Simulation summary

DFT (PBEsol) gives strontium lanthanum gallate (SrLaGaO₄) (space group I4mm, no. 107) (+1.5% biaxial strain in the (110) plane) a conduction-band effective mass of 0.66 m_e.
DFT (PBEsol) predicts that ordered Sn₀.₇₅Si₀.₂₅C (space group P-43m, no. 215) has a directional harmonic mean hole mass ⟨1/m_h*⟩⁻¹ of 0.523 m_e.
DFT (PBE) predicts that ordered Ag₃CrO₄Br₀.₅Cl₀.₅ (space group P4mm, no. 99) has a ΔE_f of -0.9 eV atom⁻¹.
rigid-ion Morse (force field) predicts that low clinoenstatite magnesium metasilicate (+3.6% uniaxial strain along [100]) has an average volume per atom of 11 Å3/atom. As measured, unstrained MgSiO3 (P21/c) has a volume of 10.61 Å³/atom (diffraction).